AlLa2Y [P4/mmm]; DFT-LDA; volume: 28.6 Å³ per atom
tetragonal CaSbSr [No. 139], at 6 GPa; r²SCAN; volume: 30.3 Å³ per atom
tetragonal CuHf4Zr [No. 123]; r²SCAN; volume: 20.6 Å³ per atom
tetragonal BaMgOSr2 [No. 123]; HSE; volume: 31.8 Å³ per atom
MnPbAl2 [I4/mmm]; DFT-LDA; volume: 17.2 Å³ per atom
orthorhombic Cs2Pt3Se4 [No. 69]; BEEF-vdW; volume: 31.7 Å³ per atom
rhombohedral InLiO2 [No. 166]; MACE-MPA-0 (machine-learned potential); volume: 11.3 Å³ per atom
tetragonal Al2As2InP [No. 119]; GFN1-xTB (tight binding); volume: 23.3 Å³ per atom
orthorhombic O2Sn [No. 72]; rMS-RPBEl; volume: 17.8 Å³ per atom; vs experimental value: O2Sn (P42/mnm): volume = 11.91 Å³/atom (diffraction)
orthorhombic Au8TaTi [No. 65]; PET-OMAD-S (machine-learned potential); volume: 16.8 Å³ per atom
orthorhombic Al4CaPb2Pt2Sr [No. 38]; DFT-LDA; volume: 21.4 Å³ per atom
tetragonal Fe2MnTi3 [No. 123], at 8 GPa; GGA-PBEsol; volume: 12.0 Å³ per atom
tetragonal Ag2S4TiZn [No. 82]; AM05; volume: 21.2 Å³ per atom
rhombohedral Au3NbSeTe3 [No. 160]; PET-OMAD-S (machine-learned potential); volume: 29.5 Å³ per atom
rhombohedral AgCo3NbNi [No. 160], biaxial ε∥ = +1.5%, (0001) plane; GGA-PBEsol; volume: 12.4 Å³ per atom
tetragonal AgAlSc2 [No. 123]; PET-OMat-S (machine-learned potential); volume: 19.9 Å³ per atom
monoclinic BiS2Sc [No. 15]; HSE; volume: 24.6 Å³ per atom
BaSrAlGe [Amm2]; MS-B86bl; volume: 34.2 Å³ per atom
tetragonal Pt4Ti3 [No. 139], uniaxially strained by +0.8% along [100]; HSEsol; volume: 15.5 Å³ per atom
trigonal Au2BiCuIn [No. 156]; HSE; volume: 21.2 Å³ per atom
tetragonal Mo2NbSi8W [No. 123]; GGA-PBEsol; volume: 13.6 Å³ per atom
rhombohedral CdS [No. 160]; r2SCAN+D3(BJ)-ATM; volume: 25.1 Å³ per atom; vs experimental value: CdS (F-43m): volume = 24.81 Å³/atom (diffraction)
monoclinic Cu2InO4Sc [No. 12]; PBEsol+U; volume: 13.2 Å³ per atom
monoclinic La4S3SeTe3 [No. 5]; PET-OMAD-S+D3(BJ) (machine-learned potential); volume: 30.5 Å³ per atom